DFT results

## hexagonal BaCa2H6 (P-62m, No. 189), (10-12) slab
r2SCAN results
γ_surf: 0.48 J/m²

## Na2Th8(CN2)5N8 (R-3m)
HSE06 results
calculated band gap with SOC: 2.80 eV

## K2Ge(PO4)2 (P-3), (0001) surface
r²SCAN+rVV10 results
VBM depth below vacuum (semi-local functional): 5.24 eV
semi-local DFT electron affinity (EA): 0.02 eV

## hexagonal ordered MoTe1.5Se0.5 (P6_3/mmc, No. 194)
the study of doping limits (r²SCAN+rVV10, against HSE06's band edges) results
n-type Fermi-level pinning position below the conduction band edge: -0.94 eV

## tetragonal Ba3AlO5 (I4/mcm, No. 140)
r2SCAN results
elongation of the equilibrium morphology: 1.15
equilibrium morphology flatness: 1
proportion of the equilibrium particle surface occupied by the dominant facet type: 53 %
average surface energy of the equilibrium crystal shape: 0.68 J/m²
formation energy of a 5-nanometer particle: -2.750 eV atom⁻¹
sphericity (Wulff construction): 0.94

## orthorhombic Y2MgPo4 (Pnma, No. 62), neutral Y vacancy defect
r²SCAN+rVV10 results
remark: unsure
ΔM_tot per vacancy: 0.00 μ_B

## rhombohedral Ag3Br4 (R-3m, No. 166)
r²SCAN+rVV10 results
remark: the magnetic order is undecided
site magnetic moment (max.): 0.13 μ_B
magnetisation μ_0M: 0.05 T
abs(P(E_F)): 37 %
energy of the lowest non-ferromagnetic order relative to the ferromagnetic state: 1 meV per magnetic atom

## rhombohedral AcBN2 (R-3c, No. 167)
r²SCAN+rVV10 results
formation enthalpy: -1.51 eV atom⁻¹

## hexagonal K6NaCu7Te7 (P6_3/m, No. 176)
r²SCAN+rVV10 results
magnetic moment: 0.00 μB/atom

## tetragonal ordered In0.5Ga0.5As (I-42d, No. 122), (116) slab
r²SCAN+rVV10 results
γ_surf: 0.91 J/m²

## tetragonal ZnCl2 (P4_2/nmc, No. 137)
a hybrid's calculation of manganese's light (HSE06 ΔSCF on r²SCAN+U's structure, scaled to measurement) results
Mn²⁺ emission energy: 2.32 eV

## cubic NaDyCu6O8 (Pm-3, No. 200)
r²SCAN+U results
remark: without LO-TO splitting
top zone-centre optical mode: 577 cm^-1

## orthorhombic YRhO3 (Pnma, No. 62)
HSE06 results
calculated smallest direct gap: 2.63 eV

## rhombohedral PbSiF6 (R-3m, No. 166)
r²SCAN+rVV10 results
shear modulus of elasticity: 31 GPa
E-modulus: 83 GPa

## hexagonal Li2AlNbO4 (P6_3/mmc, No. 194)
r2SCAN results
mass density: 4.67 g/cm³
energy relative to competing phases: 10 meV per atom
atomisation energy per atom: 5.85 eV atom⁻¹

## hexagonal SrIn2P2 (P6_3/mmc, No. 194), (10-10) slab
r²SCAN+rVV10 results
E_vac − E_F: 3.29 eV